| crystal | symmetry | case | lab value | method | result |
|---|---|---|---|---|---|
| TiRuCoP2 | #119 | - | - | DFT (PBEsol) | elastic constant C33 390.0 GPa; elastic constant C44 33.31 GPa; Drude plasma energy (mean over directions) 4.156 eV; Drude plasma energy (in the basal plane) 3.558 eV; Drude plasma energy (along c) 5.147 eV; resistivity times mean free path, ρλ (mean over directions) 12.09 10⁻¹⁶ Ω m² |
| Zn2OS | I-42d | - | - | DFT (PBEsol) | elastic constant C33 136.8 GPa; elastic constant C44 57.93 GPa; Poisson's ratio (Hill average) 0.345; longitudinal speed of sound in a polycrystal 5.615 km/s; transverse speed of sound in a polycrystal 2.731 km/s; elastic Debye temperature 370.0 K |
| ordered Hf2In0.5Ga0.5C | #187 | - | - | DFT (PBEsol) | elastic constant C33 262.3 GPa; elastic constant C44 96.09 GPa; Poisson's ratio (Hill average) 0.210; longitudinal speed of sound in a polycrystal 4.949 km/s; transverse speed of sound in a polycrystal 3.000 km/s; elastic Debye temperature 387.1 K |
| BaFeRhP2 | I-4m2 | - | - | DFT (PBEsol) | elastic constant C33 126.7 GPa; elastic constant C44 46.31 GPa; Poisson's ratio (Hill average) 0.251; longitudinal speed of sound in a polycrystal 5.240 km/s; transverse speed of sound in a polycrystal 3.021 km/s; elastic Debye temperature 379.0 K |
| AgInGa4S4Se4 | #111 | - | - | DFT (PBEsol) | elastic constant C33 46.58 GPa; elastic constant C44 19.33 GPa; highest zone-centre vibration of the computed cell 337.7 cm⁻¹; energy of mixing from AgIn5S4Se4 and AgGa5S4Se4 in the P-42m structure 7.691 meV/atom; Poisson's ratio (Hill average) 0.297; longitudinal speed of sound in a polycrystal 3.659 km/s |
| ZrVAg | #129 | - | - | DFT (PBEsol) | elastic constant C33 157.7 GPa; elastic constant C44 33.52 GPa; Poisson's ratio (Hill average) 0.374; longitudinal speed of sound in a polycrystal 4.635 km/s; transverse speed of sound in a polycrystal 2.082 km/s; elastic Debye temperature 270.6 K |
| ordered Pt3In0.5Al0.5 | #123 | - | - | hybrid DFT (HSE06) | elastic constant C33 317.6 GPa; elastic constant C44 92.78 GPa; Poisson's ratio (Hill average) 0.346; longitudinal speed of sound in a polycrystal 4.364 km/s; transverse speed of sound in a polycrystal 2.117 km/s; elastic Debye temperature 285.1 K |
| PtCu4 | I4/m | - | - | DFT (PBEsol) | elastic constant C33 232.7 GPa; elastic constant C44 83.98 GPa; Poisson's ratio (Hill average) 0.366; longitudinal speed of sound in a polycrystal 4.649 km/s; transverse speed of sound in a polycrystal 2.135 km/s; elastic Debye temperature 311.5 K |
| GaSiP | #160 | - | - | DFT (PBEsol) | elastic constant C33 193.6 GPa; elastic constant C44 46.52 GPa; Poisson's ratio (Hill average) 0.235; Vickers hardness (empirical estimate) 8.381 GPa; longitudinal speed of sound in a polycrystal 6.717 km/s; transverse speed of sound in a polycrystal 3.951 km/s |
| KNaHfF6 | P312 | - | - | hybrid DFT (HSE06) | elastic constant C33 22.31 GPa; elastic constant C44 11.23 GPa; Poisson's ratio (Hill average) 0.286; longitudinal speed of sound in a polycrystal 3.132 km/s; transverse speed of sound in a polycrystal 1.714 km/s; elastic Debye temperature 216.5 K |
| Te (tellurium) | #152 | under 1.5 GPa pressure | Te (P3121) at ambient pressure: C44 32.7 GPa (single crystal), Debye temperature 152 K (calorimetric); Te (P3221) at ambient pressure: transverse speed of sound 1.41 km/s (polycrystal, 98% dense, ultrasonic pulse-echo); Te (hexagonal, P3121) at ambient pressure: Poisson's ratio 0.33, longitudinal speed of sound 2610 m/s, or 2.61 km/s (293 K); Te (trigonal, P3121) at ambient pressure: C33 70.8 GPa (single crystal, 298 K) | DFT (r2SCAN) | elastic constant C33 80.55 GPa; elastic constant C44 37.57 GPa; Poisson's ratio (Hill average) 0.242; longitudinal speed of sound in a polycrystal 2.939 km/s; transverse speed of sound in a polycrystal 1.713 km/s; elastic Debye temperature 175.7 K |
| TiTaNbRu3 | #99 | - | - | DFT (PBEsol) | elastic constant C33 341.2 GPa; elastic constant C44 87.55 GPa; Drude plasma energy (mean over directions) 4.682 eV; Drude plasma energy (in the basal plane) 4.792 eV; Drude plasma energy (along c) 4.456 eV; resistivity times mean free path, ρλ (mean over directions) 9.055 10⁻¹⁶ Ω m² |
| Y3BiSe4F4 | #156 | - | - | HSE06+D3(BJ) | elastic constant C33 100.1 GPa; elastic constant C44 41.62 GPa; highest zone-centre vibration of the computed cell 380.1 cm⁻¹; energy of mixing from BiSeF and YSeF in the P3m1 structure -6.612 meV/atom; Poisson's ratio (Hill average) 0.272; longitudinal speed of sound in a polycrystal 4.617 km/s |
| Ti3IrGa5 | P-62m | - | - | DFT (PBEsol) | elastic constant C33 207.3 GPa; elastic constant C44 92.79 GPa; Poisson's ratio (Hill average) 0.299; longitudinal speed of sound in a polycrystal 5.211 km/s; transverse speed of sound in a polycrystal 2.788 km/s; elastic Debye temperature 372.4 K |
| Ti2PtAl3 | R-3m | - | - | DFT (PBEsol) | elastic constant C33 309.9 GPa; elastic constant C44 96.68 GPa; Poisson's ratio (Hill average) 0.234; longitudinal speed of sound in a polycrystal 6.426 km/s; transverse speed of sound in a polycrystal 3.787 km/s; elastic Debye temperature 502.0 K |
| Cd2LaZn3 | #191 | - | - | DFT (PBEsol) | elastic constant C33 139.4 GPa; elastic constant C44 45.70 GPa; Drude plasma energy (mean over directions) 4.024 eV; Drude plasma energy (in the basal plane) 3.675 eV; Drude plasma energy (along c) 4.644 eV; resistivity times mean free path, ρλ (mean over directions) 17.67 10⁻¹⁶ Ω m² |
| WB2 (tungsten diboride) | #166 | - | - | DFT (r2SCAN) | elastic constant C33 938.3 GPa; elastic constant C44 294.6 GPa; Poisson's ratio (Hill average) 0.189; longitudinal speed of sound in a polycrystal 7.447 km/s; transverse speed of sound in a polycrystal 4.612 km/s; elastic Debye temperature 713.4 K |
| Zr5Ni3 | #123 | - | - | DFT (r2SCAN) | elastic constant C33 163.5 GPa; elastic constant C44 42.53 GPa; Poisson's ratio (Hill average) 0.356; longitudinal speed of sound in a polycrystal 4.970 km/s; transverse speed of sound in a polycrystal 2.349 km/s; elastic Debye temperature 300.0 K |
| AgCu2InS4 | #121 | - | - | DFT (PBEsol) | elastic constant C33 94.58 GPa; elastic constant C44 23.19 GPa; Poisson's ratio (Hill average) 0.409 |
| Hf2PtS2Se4 | #156 | - | - | rVV10 | elastic constant C33 40.75 GPa; elastic constant C44 13.20 GPa; Poisson's ratio (Hill average) 0.238 |
| Sc3PtZn2 | #164 | - | - | DFT (PBEsol) | elastic constant C33 200.7 GPa; elastic constant C44 38.62 GPa; Drude plasma energy (mean over directions) 3.850 eV; Drude plasma energy (in the basal plane) 4.100 eV; Drude plasma energy (along c) 3.293 eV; resistivity times mean free path, ρλ (mean over directions) 13.03 10⁻¹⁶ Ω m² |
| MoIr2Si2 | #164 | - | - | hybrid DFT (HSE06) | elastic constant C33 260.6 GPa; elastic constant C44 88.59 GPa; Poisson's ratio (Hill average) 0.349; longitudinal speed of sound in a polycrystal 5.345 km/s; transverse speed of sound in a polycrystal 2.572 km/s; elastic Debye temperature 352.7 K |
| Ni2CuAl | #123 | - | - | DFT (r2SCAN) | elastic constant C33 229.9 GPa; elastic constant C44 145.8 GPa; Poisson's ratio (Hill average) 0.298; longitudinal speed of sound in a polycrystal 6.273 km/s; transverse speed of sound in a polycrystal 3.363 km/s; elastic Debye temperature 499.6 K |
| Zr3V3N4 | #155 | - | - | DFT (PBEsol) | elastic constant C33 392.6 GPa; elastic constant C44 108.1 GPa; Poisson's ratio (Hill average) 0.296; longitudinal speed of sound in a polycrystal 7.634 km/s; transverse speed of sound in a polycrystal 4.108 km/s; elastic Debye temperature 600.6 K |